Simulation summary

Within optB88-vdW, GaRuSr2N [P4/mmm, No. 123] is found to have a computed band gap Eg of 0.00 eV.

Fe2NdSi2 [I4/mmm, No. 139] was studied in PBEsol+SOC, where its computed band gap Eg equals 0.00 eV.

Within GGA-PBEsol, Pb2Sb2O4BrCl [Amm2, No. 38] (-0.8% uniaxial strain along [001]) is found to have a computed band gap Eg of 1.79 eV.

Ge9Sn5 [R3m, No. 160] was studied in r2SCAN meta-GGA, where its computed band gap Eg equals 0.00 eV.

Within HSE06 hybrid DFT, Y2HfN3 [C2/m] is found to have a computed band gap Eg of 0.00 eV.

Ga2AlP3 [I-4m2] (+3% biaxial strain in the (001) plane, other dimensions held) was studied in PBEsol+D3(BJ)+SOC, where its computed band gap Eg equals 1.39 eV.

SnI2 (tin diiodide) [P3m1, No. 156] (+3.38% shear strain between [0001] and [1-100]) was studied in rVV10, where its computed band gap Eg equals 1.55 eV. When unstrained SnI2 (C2/m) is measured, the band gap is 2.4 eV.

BiCu2CsCl6 [R-3, No. 148] (-3% uniaxial strain along [0001], other dimensions held) was studied in RS-DDH, where its computed band gap Eg equals 4.57 eV.

SiSn [P6_3mc, No. 186] (-1.5% biaxial strain in the (0001) plane, other dimensions held) was studied in DFT-LDA, where its computed band gap Eg equals 0.37 eV.

Within r2SCAN meta-GGA, SnSi11 [P3m1, No. 156] (on the lattice of GeSi11) is found to have a computed band gap Eg of 0.00 eV.

Te (tellurium) [P3_121, No. 152] (at 1 GPa) was studied in r2SCAN meta-GGA, where its computed band gap Eg equals 0.29 eV. Measurements on Te (hexagonal, P3121) at ambient pressure find a band gap of 0.34 eV.

ZrMo2O8 [C2/m] was studied in DD-r2SCANH, where its computed band gap Eg equals 5.36 eV.

P3Cl [Cmc21] was studied in r2SCAN meta-GGA, where its computed band gap Eg equals 0.00 eV.

Within HSE06 hybrid DFT, LiIrSe2 [R-3m] is found to have a computed band gap Eg of 1.77 eV.

Within HSE06 hybrid DFT, Zn4MgSe3Te2 [Cm, No. 8] (+2% biaxial strain in the (001) plane, other dimensions held) is found to have a computed band gap Eg of 2.08 eV.

Na2S3 (sodium trisulfide) [Fdd2, No. 43] was studied in HLE17, where its computed band gap Eg equals 2.50 eV.

Within TASK, Ag2SrSiTe4 [I222, No. 23] is found to have a computed band gap Eg of 0.33 eV.

Within MS-PBEl, AlV2 [I4/mmm, No. 139] is found to have a computed band gap Eg of 0.00 eV.

CH4 (methane) [I-43m, No. 217] (at 1 GPa) was studied in rVV10, where its computed band gap Eg equals 7.85 eV.

Cu4Rh [I4/m, No. 87] was studied in HSE06 hybrid DFT, where its computed band gap Eg equals 0.00 eV.

Within GGA-PBEsol, NiAlGa [Amm2] (on the lattice of NiZnGa) is found to have a computed band gap Eg of 0.00 eV.

Within PBEsol+D3(BJ)+SOC, hexagonal cadmium(II) sulfide (+1.5% uniaxial strain along [1-100]) is found to have a computed band gap Eg of 0.99 eV. As measured, unstrained CdS (P63mc) has a band gap of 2.42 eV.

KInC2O6 [R-3] (+1.6% biaxial strain in the (0001) plane, other dimensions held) was studied in DFT-LDA, where its computed band gap Eg equals 3.51 eV.

Within HISS, OF2 (oxygen difluoride) [I4_1/amd, No. 141] is found to have a computed band gap Eg of 7.33 eV.